We ran HSE06 on ZnInGaTeS3 (P1, #1) and found that its calculated band gap is 2.43 eV.
We ran GW (G₀W₀@r²SCAN) on Pr2Ta2O7Cl2 (C2/m) (remark: 4f levels left out) and found that its calculated band gap is 5.03 eV.
We ran r2SCAN on MoFeNi14 (P4/mmm, #123) and found that its calculated band gap is 0.00 eV.
Experiment gives BiB3O6 (C2) a band gap of 4.55 eV (single crystal). We ran GW (G₀W₀@r²SCAN) on delta-bismuth triborate and found that its calculated band gap is 6.09 eV.
When CaScGa2 (P4/mmm, #123) is calculated with r2SCAN, the calculated band gap is 0.00 eV.
We ran HSE06 on K3YU2S6 (C2/m) and found that its calculated band gap is 0.70 eV.
When SrCaAg (I4mm) is calculated with r2SCAN, the calculated band gap is 0.00 eV.
We ran HSE06 on Ca4PS2Cl (I4/mmm) and found that its calculated band gap is 2.34 eV.
When Li4YOsO6 (C2) is calculated with HSE06, the calculated band gap is 2.86 eV.
When LiY2OsO6 (P21/c) is calculated with HSE06, the calculated band gap is 2.45 eV.
We ran HSE06 on CsMnSeBr6 (P1, #1) and found that its calculated band gap is 1.16 eV.
In experiments on K7NbAs4 (Pmn21), the band gap is 1.8 eV. When K7NbAs4 (Pmn21) is calculated with HSE06, the calculated band gap is 1.91 eV.
We ran r²SCAN+rVV10 on Y6ScSe8 (Fm-3m, #225) and found that its calculated band gap is 0.00 eV.
When ScMgZn4 (P6/mmm, #191) is calculated with r2SCAN, the calculated band gap is 0.00 eV.
We ran GW (G₀W₀@r²SCAN) on two-layer pseudowollastonite (CaSiO3) (C2/c) and found that its calculated band gap is 7.94 eV.
We ran HSE06 on Tl3Cr2HfS6 (C2/m, #12) and found that its calculated band gap is 0.00 eV.
We ran HSE06 on Cs3Ca2CuCl9 (C2/m, #12) and found that its calculated band gap is 2.56 eV.
We ran HSE06 on NaCuMgS2 (P2/c) and found that its calculated band gap is 3.58 eV.
We ran HSE06 on alpha-lithium amidoborane and found that its calculated band gap is 5.67 eV.
We ran r2SCAN on PdInSb (P42/mmc) and found that its calculated band gap is 0.00 eV.
When Ca3Hf2TiAs6 (C2/m, #12) is calculated with HSE06, the calculated band gap is 0.00 eV.
When CaAgScSe3 (Cmcm, #63) is calculated with HSE06, the calculated band gap is 1.75 eV.
We ran HSE06 on Cu(BF4)2 (C2/m) and found that its calculated band gap is 4.63 eV.
We ran HSE06 on CuHg2GaSe4 (I-42m, #121) and found that its calculated band gap is 0.48 eV.
We ran HSE06 on C14H14N2S3 (P-1, #2) and found that its calculated band gap is 2.86 eV.
When Na2CaUO4 (P2/m, #10) is calculated with HSE06, the calculated band gap is 2.65 eV.
When Ba2Pd2In3 (C2/m, #12) is calculated with r2SCAN, the calculated band gap is 0.00 eV.
We ran r2SCAN on Y10Mg3Ni (P6_3/mmc, #194) and found that its calculated band gap is 0.00 eV.
We ran r2SCAN on Ag6AuZn (Amm2) and found that its calculated band gap is 0.00 eV.
We ran GW (G₀W₀@r²SCAN) on GaAl7N8 (Cm, #8) and found that its calculated band gap is 5.91 eV.
When Sr10Fe10O29 (Pmmm, #47) is calculated with HSE06, the calculated band gap is 0.00 eV.
We ran HSE06 on Cr5Al (Cmmm) and found that its calculated band gap is 0.07 eV.